tetragonal As7 Ga8 Sb1 (No. 121) was studied in GFN1-xTB (tight binding), where its volume equals 24.7 Å³ per atom.

α-PbO2-type GeO<sub>2</sub> ((010) biaxial strain, ε = -2%) was studied in r2SCAN, where its volume equals 9.0 Å³ per atom. Measurements on unstrained GeO2 (P42/mnm) find a volume of 9.22 Å³/atom (diffraction).

Within r2SCAN, SrCaIrAuIn4 (P1) (+1% biaxial strain in the (001) plane) is found to have a volume of 24.2 Å³ per atom.

Within PBEsol, Ti5Cd3 (Cmmm) is found to have a volume of 17.5 Å³ per atom.

Within LAK, rhombohedral Bi1 Cs1 In1 K1 (No. 160) (at 1 GPa) is found to have a volume of 43.5 Å³ per atom.

Within PET-OMat-S+D3(BJ) (machine-learned potential), orthorhombic C1 S2 (No. 64) ((001) biaxial strain, ε = -1.6%) is found to have a volume of 25.5 Å³ per atom.

Within PET-OMAD-S+D3(BJ) (machine-learned potential), monoclinic Al3 In2 N8 Y3 (No. 10) is found to have a volume of 11.7 Å³ per atom.

Within WC, hexagonal Cu3 Ge1 Mg2 (No. 194) is found to have a volume of 14.5 Å³ per atom.

Within SevenNet-0 (machine-learned potential), trigonal Co1 Ge4 (No. 152) is found to have a volume of 16.5 Å³ per atom.

AsS2 (C2/m) (+2% uniaxial strain along [010]) was studied in HSE06+D3, where its volume equals 23.7 Å³ per atom.

Within N12, ZrSeS (P-4m2) is found to have a volume of 23.9 Å³ per atom.

Ag2AuSb4 (C2/m) (+0.5% biaxial strain in the (001) plane) was studied in PBEsol, where its volume equals 24.3 Å³ per atom.

Within PET-OMAD-S (machine-learned potential), monoclinic Cu4 S1 Te5 Zr2 (No. 8) ((001) biaxial strain, ε = +4.5%) is found to have a volume of 24.7 Å³ per atom.

Within PBEsol, orthorhombic Pb3 S3 Se1 Zn1 (No. 47) is found to have a volume of 24.1 Å³ per atom.

Within r2SCAN, cubic Bi1 Mn1 O3 (No. 221) is found to have a volume of 11.6 Å³ per atom.

Within HSE06, tetragonal Cd1 K2 Si1 Te4 (No. 121) is found to have a volume of 34.0 Å³ per atom.